DFT results

r2SCAN predicts that CuHg₂Pd₄Sn (Cmmm) has a cell volume per atom of 17 Å3/atom.
PBE predicts that Ba₂LuO₆U (Fm3̄m) has a cell volume per atom of 17 Å3/atom.
PBE gives Sb₃Zr₅ (P6₃/mcm) a cell volume per atom of 23 Å3/atom.
r2SCAN predicts that Cu₄Ga₅Gd₂P₉ (R3m) has a cell volume per atom of 19 Å3/atom.
PBE gives CrF₆Rh (R3̄) a cell volume per atom of 12 Å3/atom.
r2SCAN predicts that NbIrSi (F-43m) has a cell volume per atom of 17 Å3/atom. Experimentally, NbIrSi (Pnma) has a volume of 14.76 Å³/atom (diffraction).
HSE06 gives AlCdInTe₄ (I4̄) a cell volume per atom of 34 Å3/atom.
r2SCAN gives Li₅S₂Se (C2/m) a cell volume per atom of 17 Å3/atom.
r²SCAN+rVV10 predicts that AsCdK (P6₃/mmc) has a cell volume per atom of 29 Å3/atom.
r²SCAN+rVV10 gives Ag₂CrO₂ (P3̄m1) a cell volume per atom of 13 Å3/atom.
PBE gives Cl₂Hg₂PbSe₂ (I2₁2₁2₁) a cell volume per atom of 35 Å3/atom.
r2SCAN predicts that ClLuO (Pmmn) has a cell volume per atom of 22 Å3/atom.
r²SCAN+U gives O₃Rb₂Ti (Cmcm) (no spin) a cell volume per atom of 21 Å3/atom.
PBE0 gives BeF₄Mg (I4₁/amd) a cell volume per atom of 10 Å3/atom.
r2SCAN gives F₆Ir (R3̄) a cell volume per atom of 14 Å3/atom. In the lab, F6Ir (Pnma) shows a volume of 14.22 Å³/atom (diffraction).
PBE gives ilmenite-type CaO₃Pb a cell volume per atom of 15 Å3/atom.
r²SCAN+rVV10 gives Rb2PaTaSe6 (P-3m1) (no spin) a cell volume per atom of 31 Å3/atom.
r2SCAN predicts that KNiO₄Sn (P2) has a cell volume per atom of 15 Å3/atom.
PBE gives In₄Sr (I4/mmm) a cell volume per atom of 30 Å3/atom.
PBE predicts that BiCsSr (P4/nmm) has a cell volume per atom of 51 Å3/atom.
r2SCAN predicts that Sr2AsF (P4/nmm) has a cell volume per atom of 25 Å3/atom.
r²SCAN+rVV10 predicts that Ir₂NbSb (Fm3̄m) has a cell volume per atom of 17 Å3/atom.
HSE06 predicts that F₃W (R3̄c) has a cell volume per atom of 16 Å3/atom.
r2SCAN predicts that PdSr₂ (P6̄2m) has a cell volume per atom of 32 Å3/atom.
r2SCAN predicts that Cs₄O₁₂Pu₃ (C2/m) has a cell volume per atom of 20 Å3/atom.
r²SCAN+U gives La₂O₁₁Ti₄ (Cmmm) a cell volume per atom of 12 Å3/atom.
LDA gives B20 CoSi (P2₁3) a cell volume per atom of 10 Å3/atom.
r2SCAN predicts that CaMgMnN₂ (P3̄m1) has a cell volume per atom of 13 Å3/atom.
r²SCAN+U predicts that MnO (P2₁/c) has a cell volume per atom of 14 Å3/atom. Measurements on MnO (Fm-3m) find a volume of 10.99 Å³/atom (diffraction).
r2SCAN gives Ir2MnAl (I4/mmm) a cell volume per atom of 14 Å3/atom.
r2SCAN gives Be₃Cr₂Si (P6₃/mmc) a cell volume per atom of 10 Å3/atom.
r2SCAN gives fluorite-type H₂Nb (Fm3̄m) a cell volume per atom of 8 Å3/atom. Experiment gives it a volume of 7.92 Å³/atom (diffraction).